[TASK] HSbS2 (P-1), neutral H vacancy, 32-atom cell: calculated largest energy gap near the Fermi level = 1.351 eV, calculated occupied-unoccupied gap = 0.368 eV
[BEEF-vdW] Fe4Ga3Ge (P4/mmm, tetragonal): calculated band gap Eg = 0.00 eV
[PET-MAD-S 1.6 (machine-learned potential)] Nb2MoRu (P4/mmm, tetragonal), neutral Ru(Mo) defect, 32-atom cell, from the pure elements: ΔEf = -0.28 eV
[LDA] HfTiAuCu(110) slab (P4mm, tetragonal), 6.9 Å film: D(E) averaged from about 0.2 eV below to about 0.2 eV above EF = 0.894 states/eV per atom
[r2SCAN] magnesium cyanamide (P63/mmc, hexagonal), B(C) defect, 12.5% B: calculated largest energy gap near the Fermi level = 3.851 eV, calculated occupied-unoccupied gap = 0.000 eV
[PBEsol] TlCuF3(100) slab (I4/mcm, tetragonal), 5.9 Å film (remark: doubtful): D(E) averaged from about 0.2 eV below to about 0.2 eV above EF = 0.236 states/eV per atom
[LDA] LaNiCuSi2(100) slab (P4/nmm, tetragonal), 4.1 Å film (remark: doubtful: it includes the strain energy of another functional's geometry): specific surface energy = 1.57 J/m^2
[HISS] Mo2GaC MAX phase (P63/mmc, hexagonal), Ni(Mo) defect, 1 in 16: D(E) averaged from about 0.4 eV below to about 0.4 eV above EF = 0.359 states/eV per atom
[rVV10] Sb2STe2 (Pm, monoclinic), 2D sheet, 2 layers: conduction-band effective mass = 0.11 mₑ
[r2SCAN] Sc6PtSe2 (P-62m, hexagonal), neutral Va(Sc) defect (11-fold site), 27-atom cell: mean radial displacement of the defect's first coordination shell (positive outward) = -0.036 Å, displacement d_max of the most displaced host atom = 0.545 Å
[PBEsol] Co2Al5 (P63/mmc, hexagonal), Fe(Al) defect (next to 6 Al and 6 Co), 1 in 20: D(E) averaged from about 0.4 eV below to about 0.4 eV above EF = 0.400 states/eV per atom, spin polarization ratio near the Fermi energy = -13.60 %, net spin magnetisation per cell = 2.988 μ_B, highest spin moment of any atom = 2.069 μ_B
[r2SCAN+rVV10] Mo2V2STe7 (P3m1, trigonal), Ta(V) defect (6-fold site), 1 in 6 (remark: doubtful: it includes the strain energy of another functional's geometry): energy of substitution = 0.05 eV
[r2SCAN] ilmenite-type zinc metastannate (R-3, rhombohedral), Co(Zn) defect, 1 in 8: lattice constant a = 5.299 Å, cell length c = 14.05 Å, average bond length at the dopant site (6 nearest neighbors) = 2.146 Å, ΔV/V (per-atom volumes) = -0.052 %
[r2SCAN+rVV10] TiPdNiAu(100) slab (I-4m2, tetragonal), 11.5 Å film: D(E) averaged from about 0.2 eV below to about 0.2 eV above EF = 0.640 states/eV per atom
[r2SCAN] V5Mn6Si (Cmmm), (010) surface, 6.0 Å film (remark: doubtful): WF = 4.67 eV
[PBEsol] Rb4I3BrF4 (Amm2, orthorhombic): E_form = -1.89 eV per atom
[HSE06] NbMnRuIr(110) slab (F-43m, cubic), 8.7 Å film: D(E) averaged from about 0.2 eV below to about 0.2 eV above EF = 0.471 states/eV per atom, spin polarization ratio near the Fermi energy = -5.19 %, highest spin moment of any atom = 4.372 μ_B
[mBJ] Mg3BeGe4P8 (C2, monoclinic): onset of the high-absorption region (α ≥ 10/μm) = 2.797 eV, 589 nm reflectivity = 27.05 %, 589 nm refractive index = 3.167, imaginary part of the refractive index at 589 nm = 0.012, 193 nm refractive index = 1.917, imaginary part of the refractive index at 193 nm = 2.454
[rVV10] PNF2 (Cmc21, orthorhombic): lattice constant a = 8.458 Å, b = 5.206 Å, cell length c = 4.964 Å [experiment: a = 8.69, b = 5.38, c = 4.86 Å (217 K, X-ray fibre diffraction, on the paper's own axes)]
[PBEsol] Nd2Bi3SbO8I2 (I4mm, tetragonal): D(E) averaged from about 0.4 eV below to about 0.4 eV above EF = 0.604 states/eV per atom, spin polarization ratio near the Fermi energy = 97.87 %, highest spin moment of any atom = 2.801 μ_B, ΔE_mix vs. P4/mmm NdBi2O4I and P4/mmm NdSb2O4I = -6.678 meV/atom
[HISS] Sr2Pd4P3(100) slab (I-4m2, tetragonal), 6.3 Å film: D(E) averaged from about 0.2 eV below to about 0.2 eV above EF = 0.307 states/eV per atom
[LDA] Cd4HgS4Se (P1), Sb substituting for S (site 4 of 4), 1 in 16 (remark: doubtful: it includes the strain energy of another functional's geometry): energy of substitution = 2.10 eV
[HSE06] WMoPtAl9 (P312, trigonal), neutral Va(Al) defect (site 2 of 4), 36-atom cell: D(E) averaged from about 0.4 eV below to about 0.4 eV above EF = 0.335 states/eV per atom
[r2SCAN] GaAl3AsP2Bi (Cm, monoclinic): conduction-band effective mass = 0.21 mₑ
[HISS] Ag2HgBr4 (I-42m), (101) surface, 5.4 Å film: ionization potential = 7.73 eV
[HISS] V2CSn MAX phase(11-20) slab, 7.7 Å film: D(E) averaged from about 0.2 eV below to about 0.2 eV above EF = 0.363 states/eV per atom
[HSE06] Sc2Se(100) slab (Pnma, orthorhombic), 14.4 Å film: WF = 3.43 eV
[HISS] BeZn3Se4(11-20) slab (R3m, rhombohedral), 3.9 Å film (remark: doubtful: it includes the strain energy of another functional's geometry): specific surface energy = 0.30 J/m^2
[MS0] PdAu3Ag5Sn3 (P3m1, trigonal), Pt(Pd) defect, 1 in 4 (remark: doubtful: it includes the strain energy of another functional's geometry): energy of substitution = 0.28 eV
[PET-MAD-S 1.6 (machine-learned potential)] Li4NbSnF12 (C2/m, monoclinic): polycrystalline shear wave velocity = 3.290 km/s, elastic-constant Debye temperature TD = 492.8 K
[SevenNet-0 (machine-learned potential)] WRh3 (P63/mmc, hexagonal), Si(Rh) defect, 1 in 18: energy of substitution = -0.66 eV
[MACE-MPA-0 (machine-learned potential)] Sc2CrPt9 (P4/mmm, tetragonal), neutral Va(Pt) defect (site 1 of 4), 24-atom cell, from the pure elements: ΔEf = 1.66 eV